Simulation summary

## Na<sub>2</sub>O<sub>5</sub>SiV (P4/nmm)
DFT-PBEsol results
volume per atom: 11.7 Å³ per atom

## Ca<sub>7</sub>Ir<sub>3</sub> (Im-3m)
DFT-r2SCAN results
volume per atom: 26.6 Å³ per atom

## Ag<sub>3</sub>CuF<sub>6</sub> (P4/mnc)
DFT-r2SCAN results
volume per atom: 13.4 Å³ per atom

## AgSO<sub>3</sub>F (silver fluorosulfate) (P2<sub>1</sub>)
DFT-r2SCAN results
volume per atom: 14.1 Å³ per atom

## BiSb<sub>3</sub>Zr<sub>2</sub> (P2<sub>1</sub>/m)
DFT-r2SCAN results
volume per atom: 25.0 Å³ per atom

## MgAl<sub>2</sub>O<sub>4</sub> (magnesium aluminate) (R3m)
DFT-r2SCAN results
volume per atom: 9.4 Å³ per atom
measured: MgAl2O4 (Fd-3m): volume 9.45 Å³/atom (diffraction)

## CuLiO<sub>2</sub> (C2/c)
r²SCAN+rVV10 results
volume per atom: 10.2 Å³ per atom

## tolbachite (copper(II) chloride)
r²SCAN+rVV10 results
volume per atom: 21.2 Å³ per atom
measured: volume 21.92 Å³/atom (diffraction)